Simulation summary

With r2SCAN meta-GGA, we obtain for BeYKF6 (P2_1/m, #11) a Debye mean of the sound speeds of 3.03 km/s, a highest sound speed in any direction of 5.97 km/s, a lowest sound speed in any direction of 2.20 km/s, an acoustic impedance of a polycrystal of 17.7 MRayl and a least lattice thermal conductivity at 300 K by Cahill's model of 0.94 W/(m K).

Calculations on Ga4SiSb2Te (I-42m) with Boltzmann equation in r2SCAN+rVV10 yield a share of the lattice thermal conductivity that is tunnelling between modes at 300 K by the Boltzmann equation in r2SCAN of 0.74 %, a ratio of the best direction's lattice thermal conductivity to the worst's at 300 K by the Boltzmann equation in r2SCAN of 1.14, a lattice thermal conductivity in its worst direction at 300 K by the Boltzmann equation in r2SCAN of 11.92 W/(m K), a mean width of the phonons, as a share of their frequency, at 300 K by the Boltzmann equation in r2SCAN of 0.64 % and a mean lattice thermal conductivity at 300 K by the Boltzmann equation in r2SCAN of 13.05 W/(m K).

Calculations on HgAg2SiSeS3 (Cm, #8) with r2SCANh yield a calculated band gap of 1.31 eV.

Calculations on Ga11ZnCo4 (P2/m, #10) with GGA-PBEsol yield an energy of formation of -0.29 eV per atom.

Calculations on LuYO2(O2) (Cm) with Slack's formula on r2SCAN's elastic constants yield a lattice thermal conductivity at 300 K by Slack's formula of 9.1 W/(m K).

With r2SCAN meta-GGA, we obtain for Pt8Zr(211) surface (I4/mmm, #139) a surface energy of 2.07 J/m².

With HSE06, on the structure from r2SCAN, of the electrons alone, at long wavelengths, we obtain for B-type Gd2Si2O7 a birefringence of 0.036 and a refractive index of 1.803.

Calculations on Sc3SbTe2 (Immm, #71) with r2SCAN meta-GGA yield a volume of 25.5 Å³ per atom.

With the bands' velocities (r2SCAN, with PBEsol's spin-orbit correction), we obtain for PdTh2 (I4/mcm, #140) a plasma energy in r2SCAN of 3.36 eV.

Calculations on MgHgSe2 (I-42d) with DD-r2SCANH with spin-orbit coupling yield an excess of the least direct gap over the band gap by DD-r2SCANH of 0.00 eV.

Calculations on Pd12ZrLa3 (Im-3m, #229) with r2SCAN meta-GGA yield a net moment of 0.00 μB per atom.

Calculations on Ti2CaN3 (P-3m1, #164) with r2SCAN meta-GGA yield an energy of formation of -1.73 eV per atom.

With r2SCAN+rVV10, we obtain for BaGe2P2(101) surface (P4_2mc, #105) (remark: may be polar) a surface energy of 0.85 J/m².

With HSE06 hybrid DFT, we obtain for ScBiCa2O6 (P2_1/c, #14) a calculated band gap of 3.78 eV.

With HSE06+D3, we obtain for PbS2 (P6_3mc, #186) (temperature: 300) a lattice thermal conductivity along c at 300 K by the Boltzmann equation in HSE06 of 1.74 W/(m K).

Calculations on Cd4TeSe3 (P-43m) with HSE06 hybrid DFT yield a calculated least direct gap of 1.40 eV.

Calculations on Sc10Ga3Sb3 (P-62m) with GGA-PBEsol yield a bulk modulus of 81 GPa.

Calculations on ordered Mg0.75Zn0.25Se (Pmn2_1, #31) with r2SCAN+rVV10 yield a density of 3.75 g/cm³, an energy above competing phases of 25 meV/atom and a cohesive energy of 3.53 eV/atom.

Calculations on CdZnGe2P4 (I-4) (gap: G0W0, wavelength: 589, thickness: 500) with an independent-particle absorption spectrum (r2SCAN+rVV10, shifted to G0W0's gap) yield a calculated height of the onset of absorption above the band gap of 0.14 eV, a refractive index at 589 nm of 3.72 and a birefringence at 589 nm of 0.074.

With an optimally tuned hybrid (PBE-based), we obtain for Sc2TeO6 (P321, #150) a tuned share of exact exchange at short range of 26.2 % and a spread of the Wannier function that it's tuned on of 1.37 Å².

Calculations on Ta8RaO14 (Pbam, #55) (temperature: 600, bands: hse06, carriers: holes, doping: 19) with strained cells' stresses (r2SCAN) yield a longitudinal modulus, as AMSET was given it of 372 GPa.

With r2SCAN meta-GGA, we obtain for the (210) surface of Ta3B2 (P4/mbm) a work function of 4.48 eV.

With HSE06+D3, we obtain for RbAuS2O8 (P-1, #2) a volume of 14.3 Å³ per atom. In experiments on it, the volume is 14.54 Å³/atom (diffraction).

With Boltzmann equation in the hybrid HSE06, with Mg's mass set to 112.4, we obtain for ordered Mg0.25Cd0.5Zn0.25Te (I-4, #82) (temperature: 300, mass of: Mg, mass: 112.4) a share of the lattice thermal conductivity that is tunnelling between modes at 300 K by the Boltzmann equation in HSE06, with one element's mass changed of 1.76 %, a share of the heat-carrying phonons' scattering that is by four-phonon collisions at 300 K by the Boltzmann equation in HSE06, with one element's mass changed of 17.3 %, a free path beyond which half of the heat is carried at 300 K by the Boltzmann equation in HSE06, with one element's mass changed of 158.3 nm, a lattice thermal conductivity along a at 300 K by the Boltzmann equation in HSE06, with one element's mass changed of 5.61 W/(m K), a lattice thermal conductivity along b at 300 K by the Boltzmann equation in HSE06, with one element's mass changed of 5.61 W/(m K) and a lattice thermal conductivity along c at 300 K by the Boltzmann equation in HSE06, with one element's mass changed of 5.21 W/(m K).

Calculations on ordered ZnSnSb0.5P1.5(100) surface (C2, #5) with r2SCAN meta-GGA yield a surface energy of 0.68 J/m².

With r2SCAN, with independent particles, we obtain for Sr2W2N5 (C2/m) (gap: HSE06, wavelength: 365, period: 100, width: 30, height: 150) a film's refractive index n at 365 nm of 2.76 and a film's extinction coefficient k at 365 nm of 0.69.

Calculations on ScCuKTe3(010) surface (Cmcm, #63) with r2SCAN meta-GGA yield a surface energy of 0.25 J/m².

With r2SCANh, we obtain for AlZnSbTe (R3m, #160) a static permittivity of 10.7.

Calculations on PdNaF3 (P-1, #2) with r2SCAN meta-GGA yield a largest atomic moment of 1.35 μB, a magnetisation of 0.00 T and a lead of parallel spins over the best other order of -12 meV per magnetic atom.

Calculations on CuInGeS4 (I-4) with r2SCAN+rVV10 yield an energy of formation of -0.55 eV per atom.

Calculations on SnZrSe4 (Imm2, #44) with r2SCAN meta-GGA yield a net moment of 0.00 μB per atom.

With GGA-PBEsol, we obtain for GaBaK (P-3m1, #164) a shear modulus of 5 GPa and a Young's modulus of 14 GPa.